First-principles data

r²SCAN predicts that MoFe$_4$Ni$_{15}$ [P4/mmm, tetragonal] has a magnetisation of 1.16 T and a spin polarisation at Fermi level of -41 %.
r²SCAN gives PtTe [Cmcm] a mean Bader charge (Pt) of -0.41 e and a mean Bader charge (Te) of 0.41 e.
r²SCAN predicts that Fr$_2$NaCuF$_6$ [Fm$\bar{3}$m, cubic] has a sizes of spin moments (with spin-orbit coupling, Cu) of 1.21 μB.
r²SCAN gives ZrCoSn [Pnma] a volume of 17.8 Å³/atom. When ZrCoSn (P-62m) is measured, the volume is 17.48 Å³/atom (diffraction).
r²SCAN gives Rb$_2$KOsO$_4$ [I4/mmm, tetragonal] a hole mass (in the ab plane) of 28 m_e and a hole mass (along c) of 24 m_e.
r²SCAN+rVV10 predicts that BaLaIr [P-3m1] has an interband ε2 (0.5 eV) of 47, an interband ε2 (0.75 eV) of 25, an interband ε2 (1 eV) of 21, an interband ε2 (1.25 eV) of 13, an interband ε2 (1.5 eV) of 9.8 and an interband ε2 (2 eV) of 4.1.
r²SCAN+rVV10 gives AgCuZnGeTe$_4$ [I$\bar{4}$, tetragonal] a states at the Fermi level of 0.039 per eV per atom.
r²SCAN gives the 119Sn Mössbauer spectrum of SrLa$_2$Sn$_9$ [P4/mmm, tetragonal] a mean isomer shift against CaSnO3 or SnO2 of 2.52 mm/s.
r²SCAN gives CsK$_5$Ru$_2$O$_9$ [Pnma, orthorhombic] a largest spin moment within a sphere of 0.88 μB and a best other order less best altermagnet of -0.7 meV per magnetic atom.
r²SCAN predicts that Ta$_3$FeAl$_2$C [Fd$\bar{3}$m, cubic] has a nearest neighbours (Ta–C) of 2.19 Å and a nearest neighbours (Fe–Al) of 2.50 Å.
r²SCAN+rVV10 gives Ta9NbSeS3 [P4mm] a shear modulus of 58.4 GPa, a Young's modulus of 148 GPa, a Poisson ratio of 0.27, a density of 12.9 g/cm³, a hydrostatic bulk modulus of 92.8 GPa and a universal anisotropy index of 1.6.
r²SCAN predicts that Ca3NiPd8 [R-3m] has a volume of 17.9 Å³/atom.
r²SCAN+rVV10 shifted to the HSE06 gap gives Cs$_3$InI$_4$ [Cmmm, orthorhombic] an onset of direct absorption at 1 per μm of 3.79 eV, a calculated onset above band gap of 0.12 eV, an onset of direct absorption at 10 per μm of 4.22 eV, a direct absorption at 589 nm of 0.00 per μm and an efficiency of an ideal solar cell 0.5 μm thick by direct absorption of 0.3 %.
r²SCAN gives ScZr$_6$In [P$\bar{6}$m2, hexagonal] a width of hyperbolic range of 0.00 eV and a mean interband ε2 from 800 to 2500 nm of 57.
r²SCAN predicts that Tb$_4$FeGa$_{12}$ [Im$\bar{3}$m, cubic] has an interband ε2 (0.5 eV) of 102, an interband ε2 (0.75 eV) of 54, an interband ε2 (1 eV) of 50, an interband ε2 (1.25 eV) of 42, an interband ε2 (1.5 eV) of 35 and an interband ε2 (2 eV) of 27.
r²SCAN+U predicts that CoZrF$_6$ [R$\bar{3}$m, rhombohedral] has a quadrupole coupling size (Zr) of 0.668 MHz, a highest NQR line (Zr) of 0.200 MHz, a field gradient Vzz (F) of 7.33 ×10²¹ V/m² and a field gradient's asymmetry (F) of 0.08.